Computed values

* Ag3Zn [Pm-3m, no. 221], lattice parameters set to Ag3Hg values: HSE06 density of states within about 0.2 eV of the Fermi energy 0.237 states/eV per atom, mean Fermi velocity ⟨v_F⟩ 14.79 10⁵ m/s
* CsCaSbCl6 [P312, no. 149], -0.5% (0001) biaxial strain: LDA (remark: doubtful: it relaxed to a cell whose proportions differ from the given one's by over 8%) strain energy per atom 0.179 meV atom⁻¹, mean in-plane normal stress in the tension-positive convention -0.191 GPa
* Pb5Ge4Si7 [Pm], +5.4% shear strain between [010] and [001]: PBEsol calculated bandgap energy 0.0 eV
* KNCO [R3m, no. 160]: PBEsol total (electronic + ionic) dielectric constant 4
* SnS2O8 [C2/m], at 2 GPa: LDA electron effective mass 0.75 m_0
* La12PdAuIn4 [P-62m, no. 189]: HSE06 volume per atom 32 A^3/atom
* La2PbI2 [R-3m, no. 166], +0.5% (001) biaxial strain: r2SCAN+rVV10 (remark: doubtful) electron effective mass 0.38 m_0
* WCu2Co [R-3m, no. 166]: PET-OMat-S (machine-learned potential) volume per atom 13 A^3/atom
* BaVNiP2 [I-4m2], +1% biaxial strain in the (001) plane: OFR2 magnetic moment 0.2 Bohr magnetons per atom
* Cd4SSe2Te [Pmm2], at 2 GPa: r2SCAN volume per atom 28 A^3/atom
* Cd3Hg2Se2Te3 [Cm, no. 8]: r2SCAN enthalpy of formation -0.5 eV per atom
* Sn2Pb2GeSTe4 [Imm2], -0.5% biaxial strain in the (001) plane: PBEsol (remark: doubtful) electron effective mass 0.19 m_0
* Hf3Rh2AuAl3 [P-62m, no. 189]: SevenNet-0 (machine-learned potential) (remark: doubtful: it relaxed to a cell whose proportions differ from the given one's by over 8%) elastic constant C44 43.52 GPa, Poisson's ratio (Hill) 0.400, polycrystalline longitudinal sound velocity 4.293 km s⁻¹, transverse wave speed c_T in a polycrystalline solid 1.755 km s⁻¹, Debye temperature (elastic) 228.5 K
* Ga5N2P2Sb [I-4m2, no. 119]: mBEEF (remark: doubtful) density of states within about 0.2 eV of the Fermi energy 0.120 states/eV per atom
* NdRu2AsP [I4mm], on the lattice of LaRu2AsP: HSE06 calculated bandgap energy 0.0 eV
* Ba3Bi2As4 [C2/c]: r2SCAN (remark: doubtful: it includes the strain energy of another functional's geometry) enthalpy of formation -0.8 eV per atom
* CdTiSO6 [P-31c, no. 163]: PBEsol enthalpy of formation -1.7 eV per atom
* ZrO2 [Pca21], -3% biaxial strain in the (010) plane: rigid-ion Morse (force field) volume per atom 11 A^3/atom [experimental value: unstrained ZrO2 (Pca21): volume = 11.28 Å³/atom (diffraction)]
* MnP-type PdSi [Pnma], at 4.5 GPa: r2SCAN maximum distance from Pd to its first-shell neighbors 2.879 Å, ΔV/V_0 -2.553 %
* dichromium nitride (Cr2N) [P42/mnm, no. 136]: HSE06 (remark: doubtful: it includes the strain energy of another functional's geometry) enthalpy of formation 0.5 eV per atom [experimental value: Cr2N (P-31m): formation enthalpy = -125.52 kJ/mol (single crystal, 298.15 K, adopted from combustion calorimetry and nitrogen equilibrium pressures)]
* cubic sodium selenoantimonate: PBEsol (remark: doubtful) direction-averaged optical dielectric constant 6.578, long-wavelength index of refraction (isotropic average) 2.565
* ordered Hf0.5Ti0.5Cr2 [Pmma, no. 51], -3% [100] uniaxial strain: HSE06 density of states within about 0.4 eV of the Fermi energy 0.438 states/eV per atom, strain energy per atom 8.331 meV atom⁻¹, uniaxial stress (tension positive) -6.237 GPa
* Er2NO [R-3m, no. 166]: r2SCAN (remark: not the ground state) magnetic moment 1.4 Bohr magnetons per atom
* Pd6MnNiS8 [P2/m, no. 10], +1% [100] uniaxial strain: r2SCAN magnetic moment 0.2 Bohr magnetons per atom
* NbSn2PtTe7Se [Pm, no. 6], -0.75% [001] uniaxial strain: HSE06 density of states within about 0.4 eV of the Fermi energy 0.339 states/eV per atom
* FeIn4 [Im-3m, no. 229], parallel spins: rVV10 magnetic moment 0.4 Bohr magnetons per atom
* SbGaNAs [Pmm2, no. 25]: MACE-MPA-0 (machine-learned potential) (remark: doubtful: it relaxed to a cell whose proportions differ from the given one's by over 8%) enthalpy of formation 0.1 eV per atom
* C20H20F6O4PS12 [P-1, no. 2], at p = 1 GPa: rVV10 density of states within about 0.4 eV of the Fermi energy 0.065 states/eV per atom
* In4AlN4Sb [R3m, no. 160], +2% (0001) biaxial strain: PBEsol volume per atom 18 A^3/atom
* VClBr3 [Pmn21, no. 31]: r2SCAN+D3(BJ) a-axis lattice constant 7.676 Å, b-axis lattice constant 6.578 Å, unit-cell parameter c 6.359 Å, density ρ 3.373 g cm⁻³, avg. NN distance r_NN 2.223 Å, shortest Cl–neighbor distance in the first coordination shell 2.138 Å
* CeGa [Cmcm, no. 63]: PBEsol+D3(BJ) calculated bandgap energy 0.0 eV
* ZrNbCr2Ge2 [P4mm]: PET-OMat-S (machine-learned potential) volume per atom 16 A^3/atom